{"compound": "AlSnCoRu", "space_group": "P4mm", "method": "DFT-PBE", "lattice parameter along the a axis [angstrom]": 3.100, "unit-cell parameter c [angstrom]": 6.003, "D_calc [g/cc]": 8.799, "average nearest-neighbor distance [angstrom]": 2.626, "smallest first-neighbour distance of ruthenium [angstrom]": 2.616, "distance from ruthenium to the furthest atom in its first coordination sphere [angstrom]": 3.148}
{"compound": "TiHfSi4", "space_group": "C2/m", "method": "DFT (LDA)", "electronic DOS in a window of about ±0.4 eV centered on the Fermi energy [states/eV per atom]": 0.264}
{"compound": "rutile MgF2", "system": "-0.8% equibiaxial strain in (001)", "method": "DFT-PBE", "relative change in the (001) interplanar spacing [%]": 0.501}
{"compound": "Hg4SSe3", "space_group": "P3m1", "system": "on the lattice of Cd4SSe3", "method": "r2SCANh", "remark": "doubtful: the k-mesh, or the interpolation on it, may be too coarse", "calculated direct gap Eg,dir [eV]": 0.253}
{"compound": "Cu4SrAs2", "space_group": "R-3m", "method": "MACE-MPA-0 (machine-learned potential)", "volume [Å³ per atom]": 17, "experimental value": "volume = 17.08 Å³/atom (diffraction)"}
{"compound": "Ga2AlBN4", "space_group": "P3m1", "system": "at 8 GPa", "method": "HSE06@PBE", "calculated direct gap Eg,dir [eV]": 4.684}
{"compound": "Ga3AlAs3Sb", "space_group": "P3m1", "system": "+2.4% biaxial strain in the (10-10) plane", "method": "GFN1-xTB (tight binding)", "volume [Å³ per atom]": 25}
{"compound": "In2Ga5As2Sb5", "space_group": "Cm", "system": "+1% biaxial strain in the (100) plane, other dimensions held", "method": "PET-OMat-S (machine-learned potential)", "energy relative to the unstrained structure [meV/atom]": 1.913, "mean in-plane stress σ∥ (positive = tensile) [GPa]": 1.009}
{"compound": "PtCo2FeB4", "space_group": "Pm", "system": "at the lattice parameters of FeCo2NiB4", "method": "DFT-PBEsol", "average nearest-neighbor distance [angstrom]": 1.933, "average Pt-site bond length (7 nearest neighbors) [angstrom]": 2.180}
{"compound": "LiCS2", "space_group": "P21/c", "method": "DFT-PBEsol", "D_calc [g/cc]": 2.050, "average nearest-neighbor distance [angstrom]": 1.834, "lattice parameter along the a axis [angstrom]": 3.669, "b [angstrom]": 7.345, "unit-cell parameter c [angstrom]": 9.985, "β (conventional cell) [deg]": 90.93}
{"compound": "CdPSe3", "system": "sheet, +2% biaxial strain in its plane", "method": "DFT-PBEsol", "conduction band minimum below the vacuum level [eV]": 4.5}
{"compound": "Hf2SrBaO6", "space_group": "P4/mmm", "method": "LAK", "me* [m_e]": 0.48}
{"compound": "LiSbS2", "space_group": "P4/mmm", "method": "DFT (r2SCAN)", "calculated E_gap [eV]": 0.0}
{"compound": "ZrTaGe2", "space_group": "Pmm2", "method": "PW91", "volume [Å³ per atom]": 18}
{"compound": "NiCu", "space_group": "P-6m2", "method": "DFT (LDA)", "formation energy from the elements [eV atom⁻¹]": 0.0}
{"compound": "BiSn", "space_group": "Fm-3m", "method": "DFT (r2SCAN)", "bulk modulus K [GPa]": 51}